rhombohedral GaAlPSb in R3m, +3% (10-10) biaxial strain, out-of-plane dimension fixed | GGA-PBEsol | energy relative to the unstrained cell 20.58 meV/atom | mean in-plane stress, positive in tension 4.230 GPa
tetragonal Ge$_{2}$ZrSnO$_{6}$ in P4/mmm | GGA-PBE (remark: doubtful) | hole mass (harmonic mean over directions) 1.599 m_e
monoclinic Cd$_{3}$Zn$_{3}$STe$_{5}$ in Cm, (001) in-plane biaxial strain of -0.5% | GGA-PBEsol | calculated band gap 0.59 eV
rhombohedral Li$_{2}$ZrMoO$_{6}$ in R3, P = 7.5 GPa | GGA-PBE | volume 10.4 Å³/atom
Cs2PtBr3F3 in Fmm2 | r²SCAN (remark: doubtful) | mean electron effective mass 0.81 m_e
rhombohedral Pd$_{3}$Au$_{3}$Sn$_{2}$ in R-3m | PET-OMat-S (machine-learned potential) | elastic constant C11 159.5 GPa | elastic constant C12 117.3 GPa | elastic constant C13 81.66 GPa | elastic constant C33 99.70 GPa | elastic constant C44 9.39 GPa
orthorhombic ZrNb$_{3}$Si$_{4}$ in Pmm2 | GGA-PBE | formation energy -0.38 eV/atom
orthorhombic BaSrTi$_{2}$O$_{6}$ in Amm2, uniaxially strained by +3% along [010] | GGA-PBE | volume 13.0 Å³/atom
bcc W | EAM (force field) | volume 15.8 Å³/atom; vs observed: volume = 15.85 Å³/atom (diffraction)
orthorhombic SrPbSiGeO$_{6}$ in Pmmm | PBE+D3(BJ) | volume 10.9 Å³/atom
cubic BaZrO3 in Pm-3m | PBE0 | calculated smallest direct gap 5.633 eV; vs observed: smallest direct gap = 5.3 eV (cubic perovskite, Γ-Γ)
orthorhombic HfGeO$_{4}$ in Cmmm, (010) in-plane biaxial strain of -1.6% | HSE06@PBE | calculated smallest direct gap 3.686 eV
tetragonal ScAlN$_{2}$ in P4/mmm | PW91 | calculated band gap 0.71 eV
orthorhombic MoSnO$_{4}$ in Cmmm | GGA-PBE | volume 12.2 Å³/atom
monoclinic AgAuNi$_{4}$Sn$_{4}$ in Pm, uniaxially strained by +2.4% along [010] | DFT-LDA | longest distance from Ni to its first shell of neighbours 2.821 Å | mean transverse strain -0.812 %
tetragonal PbTiO$_{3}$ | HSE | calculated smallest direct gap 3.576 eV
MgZnSe2 in P3m1 | GGA-PBEsol | elastic Debye temperature 245.9 K
rhombohedral NiPd in R-3m | GGA-PBEsol | density of states within about 0.2 eV of the Fermi level 1.596 states/eV per atom | mean Fermi velocity 2.939 10⁵ m/s | spin polarisation near the Fermi level -76.06 % | largest spin moment on one atom 0.797 μB | Drude plasma energy (mean over directions) 6.769 eV | Drude plasma energy (in the basal plane) 6.756 eV
Sc2YGaN4 in Pmmm | PET-OMat-S (machine-learned potential) | shear modulus (Hill average) 104.1 GPa | Young's modulus (Hill average) 261.3 GPa | Poisson's ratio (Hill average) 0.255 | longitudinal speed of sound in a polycrystal 7.744 km/s | transverse speed of sound in a polycrystal 4.441 km/s | elastic Debye temperature 641.9 K
1T-NbTe$_{2}$ in P-3m1, sheared by +2.25% between the [1-100] and [0001] axes | PBE+D3(BJ) (remark: without LO-TO splitting) | highest zone-center phonon frequency 259 cm-1; vs observed: unstrained NbTe2 (monoclinic distorted 1T, C2/m): highest zone-centre phonon = 254.1 cm⁻¹ (Raman spectroscopy)
Sr3Mo2CoO9 in Cmcm | PBE+U | calculated gap between filled and empty bands at the mesh's k-points, which can be wider than the band gap (0 if under 0.1 eV) 1.46 eV
orthorhombic GeSiO$_{4}$ in Cmmm, uniaxially strained by -1.2% along [100] | r²SCAN (remark: without LO-TO splitting) | highest zone-center phonon frequency 919 cm-1
hexagonal SnGe in P6$_{3}$mc | GGA-PBE | lattice constant a 4.388 Å | lattice constant c 7.193 Å | density 5.299 g/cm³ | mean distance to the nearest neighbour 2.687 Å | shortest distance from Ge to its first shell of neighbours 2.687 Å | longest distance from Ge to its first shell of neighbours 2.701 Å
InTe2 in P-3m1, +2% biaxial strain in the (001) plane, other dimensions held | PET-MAD-S 1.6 (machine-learned potential) | mean in-plane stress, positive in tension 1.844 GPa